Simulation summary

compound  symmetry  system  method  result  lab value
FeTa<sub>3</sub>W<sub>2</sub>  P4/mmm  -  PBEsol+DMFT  highest long-lived on-site d-electron moment in the paramagnetic (PM) phase 0.517 μ_B; largest equal-time local magnetic moment of any d shell 1.829 μ_B  -
InAl4AsSb4  R3m  (11-20) surface, 6.5 Å film  HSE06  ionization energy 5.34 eV  -
AgAsCa  P-62m  -  PBEsol  volume per atom 20.6 Å³/atom  volume 21.32 Å³/atom (diffraction)
CrFe<sub>2</sub>Rh  I4/mmm  -  PET-OMat-S (machine-learned potential)  elastic modulus C<sub>44</sub> 111.3 GPa; Voigt-Reuss-Hill Poisson ratio ν<sub>VRH</sub> 0.280; longitudinal sound velocity v<sub>l</sub> (polycrystalline) 5.312 km s⁻¹; speed of sound (shear waves, polycrystal) 2.935 km s⁻¹; Debye temperature from elastic constants 418.9 K  -